DFT results

tetragonal Ca1 Cu1 Mg1 [#107]
functional: r2SCAN
resistivity from phonons at 300 K (in the basal plane): 14.49 μΩ cm
resistivity from phonons at 300 K (along c): 17.32 μΩ cm
electron-phonon coupling constant λ: 0.337
electrons' mean free path at 300 K: 9.521 nm

ZrAg5Ga [P4/mmm]
functional: r2SCAN
remark: doubtful
resistivity from phonons at 300 K (in the basal plane): 56.79 μΩ cm
resistivity from phonons at 300 K (along c): 68.78 μΩ cm
electron-phonon coupling constant λ: 1.097
electrons' mean free path at 300 K: 2.154 nm

Cu6AuAl [P-6m2]
functional: r2SCAN
resistivity from phonons at 300 K (in the basal plane): 5.521 μΩ cm
resistivity from phonons at 300 K (along c): 3.918 μΩ cm
electron-phonon coupling constant λ: 0.199
electrons' mean free path at 300 K: 22.32 nm

PdNiCuGa [I-4m2]
functional: r2SCAN
resistivity from phonons at 300 K (in the basal plane): 5.622 μΩ cm
resistivity from phonons at 300 K (along c): 2.914 μΩ cm
electron-phonon coupling constant λ: 0.159
electrons' mean free path at 300 K: 24.99 nm

tetragonal Ta1 Ti1 Zn1 [#129]
functional: r2SCAN
resistivity from phonons at 300 K (in the basal plane): 23.60 μΩ cm
resistivity from phonons at 300 K (along c): 80.62 μΩ cm
electron-phonon coupling constant λ: 0.481
electrons' mean free path at 300 K: 4.251 nm

hexagonal C2 Hf4 In1 Se1 [#187]
functional: r2SCAN
resistivity from phonons at 300 K (in the basal plane): 11.95 μΩ cm
resistivity from phonons at 300 K (along c): 33.25 μΩ cm
electron-phonon coupling constant λ: 0.128
electrons' mean free path at 300 K: 21.61 nm

hexagonal C2 Si1 Ti2 V1 [#186]
functional: r2SCAN
resistivity from phonons at 300 K (in the basal plane): 28.49 μΩ cm
resistivity from phonons at 300 K (along c): 46.93 μΩ cm
electron-phonon coupling constant λ: 0.443
electrons' mean free path at 300 K: 5.894 nm

tetragonal In1 Mg2 Pt1 Sr1 [#107]
functional: r2SCAN
resistivity from phonons at 300 K (in the basal plane): 17.45 μΩ cm
resistivity from phonons at 300 K (along c): 12.12 μΩ cm
electron-phonon coupling constant λ: 0.393
electrons' mean free path at 300 K: 8.790 nm

trigonal Ga2 H2 Sr1 [#164]
functional: PBEsol
remark: doubtful
resistivity from phonons at 300 K (in the basal plane): 30.43 μΩ cm
resistivity from phonons at 300 K (along c): 35.08 μΩ cm
electron-phonon coupling constant λ: 0.088
electrons' mean free path at 300 K: 35.40 nm

tetragonal Pd1 Ru3 Y4 [#123]
functional: r2SCAN
resistivity from phonons at 300 K (in the basal plane): 7.500 μΩ cm
resistivity from phonons at 300 K (along c): 6.890 μΩ cm
electron-phonon coupling constant λ: 0.174
electrons' mean free path at 300 K: 18.46 nm

ZrZn [P4/mmm]
functional: r2SCAN
remark: doubtful
resistivity from phonons at 300 K (in the basal plane): 28.00 μΩ cm
resistivity from phonons at 300 K (along c): 27.95 μΩ cm
electron-phonon coupling constant λ: 0.082
electrons' mean free path at 300 K: 20.62 nm

tetragonal ruthenium dioxide [#136]
functional: PBEsol
resistivity from phonons at 300 K (in the basal plane): 38.58 μΩ cm
resistivity from phonons at 300 K (along c): 40.39 μΩ cm
electron-phonon coupling constant λ: 0.902
electrons' mean free path at 300 K: 4.355 nm
measured: resistivity = 40 μΩ cm (298 K), resistivity = 36 μΩ cm (along c, 295 K, AC four-probe)

tetragonal Au4 Zn1 [#139]
functional: r2SCAN
resistivity from phonons at 300 K (in the basal plane): 6.361 μΩ cm
resistivity from phonons at 300 K (along c): 7.409 μΩ cm
electron-phonon coupling constant λ: 0.389
electrons' mean free path at 300 K: 14.76 nm

Zr3C2N [I4/mmm]
functional: r2SCAN
resistivity from phonons at 300 K (in the basal plane): 15.68 μΩ cm
resistivity from phonons at 300 K (along c): 15.46 μΩ cm
electron-phonon coupling constant λ: 0.422
electrons' mean free path at 300 K: 9.881 nm

hexagonal Mo1 N6 Nb2 Zr3 [#187]
functional: r2SCAN
resistivity from phonons at 300 K (in the basal plane): 65.59 μΩ cm
resistivity from phonons at 300 K (along c): 103.8 μΩ cm
electron-phonon coupling constant λ: 0.747
electrons' mean free path at 300 K: 3.304 nm

Cu2In [P4/nmm]
functional: PBEsol
resistivity from phonons at 300 K (in the basal plane): 4.691 μΩ cm
resistivity from phonons at 300 K (along c): 5.196 μΩ cm
electron-phonon coupling constant λ: 0.354
electrons' mean free path at 300 K: 15.10 nm